## Na6ZnSe4 in P63mc
HSE06@PBE results
calculated band gap: 2.61 eV
observed: band gap 3.0 eV (powder, diffuse reflectance)

## Ta2Nb3N5 in P-6m2, No. 187, Hf_Ta, 1 in 8
DFT (r2SCAN) results
remark: doubtful
substitution energy: -0.14 eV

## Li5SbO5 in C2/m, No. 12, neutral v_Li (site 2 of 3), 33-atom cell
PW91 results
net spin moment of the cell: 0.987 μB
largest spin moment on one atom: 0.086 μB

## copper indium diselenide (100) surface in Pmn2_1, No. 31, 8.3 Å film
PBE+D3(BJ) results
calculated smallest direct gap: 0.413 eV
observed: bulk CuInSe2 (chalcopyrite, I-42d): band gap 1.0 eV (298 K)

## Sn2SiGe3 in P3m1, No. 156
PET-OMat-S (machine-learned potential) results
lowest optical phonon at the zone centre (negative if imaginary): 39.19 cm⁻¹

## CdTe, (110) film, about 14 Å thick
MS2 results
calculated smallest direct gap: 1.519 eV

## Nb2Cr2CN in P4mm, No. 99
DFT (PBEsol) results
bulk modulus: 299 GPa

## AuAl in Pnma, (001) surface, 9.4 Å film
DFT (LDA) results
work function: 4.53 eV

## CdGeN2 in P3m1
MACE-MPA-0 (machine-learned potential) results
elastic constant C44: 29.72 GPa

## barium metatantalate (100) surface in Pbam, No. 55, 9.1 Å film
DFT (PBEsol) results
ionization energy: 5.86 eV

## TiMoN2 in P-3m1, No. 164
DFT (PBEsol) results
formation energy: -1.20 eV/atom

## bcc iron (110) surface, 8.0 Å film
DFT (PBE) results
remark: doubtful
spin polarisation near the Fermi level: -19.59 %